Calculated properties

PET-OMat-S (machine-learned potential) predicts that K2Ge2Se5 (C2/c) (remark: doubtful: it relaxed to a cell whose proportions differ from the given one's by over 8%) has an atomic volume of 35.4 Å3/atom. Measurements on K2Ge2Se5 (P21/m) find a volume of 32.08 Å³/atom (diffraction).
RPBE predicts that Pt (Fm-3m) has a density of states within about 0.2 eV of the Fermi energy of 1.946 states/eV per atom, an average v_F of 3.967 10⁵ m/s, a G_VRH of 49.81 GPa, an E_Hill of 139.4 GPa, a C11 of 286.7 GPa and a C12 of 204.2 GPa. As measured, it has a shear modulus of 64.2 GPa, a Young's modulus of 172 GPa (293 K), a C11 of 346.7 GPa (cubic, single crystal) and a C12 of 250.7 GPa (fcc, 298 K).